First-principles data

| Crystal | Symmetry | Case | experiment | Functional | Remark | Volume [Å³/atom] |
|---|---|---|---|---|---|---|
| ZrNCl | R-3m | -3% biaxial strain in the (0001) plane | unstrained ZrNCl (R-3m): volume = 17.29 Å³/atom (diffraction) | rev-vdW-DF2 | - | 17 |
| In2GaAlO6 | R3, #146 | at 10 GPa | - | MACE-MPA-0+D3(BJ) (machine-learned potential) | - | 10 |
| aluminium tantalate | Cmc21, #36 | at 5 GPa | AlTaO4 (C2/m) at ambient pressure: volume = 11.73 Å³/atom (diffraction) | MACE-MPA-0 (machine-learned potential) | - | 12 |
| MgSc2O4 | Fd-3m, #227 | - | - | SCAN | - | 12 |
| bismuth(III) phosphate | Cmcm, #63 | - | BiPO4 (P21/m): volume = 13.44 Å³/atom (diffraction) | SevenNet-0 (machine-learned potential) | - | 14 |
| MnFePtNi | Pmmm | - | - | PBE | - | 13 |
| gallium(III) arsenide | - | - | volume = 22.59 Å³/atom (diffraction) | PW91 | - | 24 |
| ordered InP0.5Sb0.5 | R3m, #160 | at 8 GPa | - | r²SCAN | - | 27 |
| SnGeSeTe | Amm2, #38 | -1.5% biaxial strain in the (001) plane | - | SevenNet-l3i5 (machine-learned potential) | - | 28 |
| zirconium orthogermanate | Cmmm, #65 | - | ZrGeO4 (I41/a): volume = 10.41 Å³/atom (diffraction) | PBE | - | 11 |
| AlBP2 | P-4m2 | - | - | PBEsol+D3(BJ) | - | 15 |
| Ga3AsP2O12 | C2, #5 | - | - | r²SCAN | - | 13 |
| Pb2WO5 | C2/m, #12 | - | - | r²SCAN | - | 18 |
| Co2Ni2SiGe3 | Pm | - | - | PBEsol | - | 13 |
| Cu3AsP2Cl2 | Fmm2, #42 | - | - | PBE | - | 21 |
| FeRh2Ni | P-6m2, #187 | - | - | PBEsol | doubtful | 12 |
| silicon dioxide | P212121, #19 | - | volume = 15.57 Å³/atom (diffraction) | Vashishta (force field) | - | 14 |
| FePSe3 | R-3, #148 | -1.2% biaxial strain in the (0001) plane | unstrained FePSe3 (R3): volume = 22.43 Å³/atom (diffraction) | PBE+D3(BJ) | doubtful | 19 |
| InAlAsSb | Pmm2 | +2.4% uniaxial strain along [001] | - | SCAN | - | 29 |
| CaCdAsI | P-6m2, #187 | - | - | LDA | - | 32 |
| L12 ScIn3 | - | -0.5% biaxial strain in the (111) plane | unstrained ScIn3 (Pm-3m): volume = 22.18 Å³/atom (diffraction) | r²SCAN | - | 23 |
| ScAlAs2 | P3m1, #156 | at 4 GPa | - | AM05 | - | 24 |
| BaAg2SnTe4 | Cmm2, #35 | at 4 GPa | - | PET-OMat-S (machine-learned potential) | - | 30 |
| CdZnVO4 | P4322, #95 | - | - | PBE+U | - | 12 |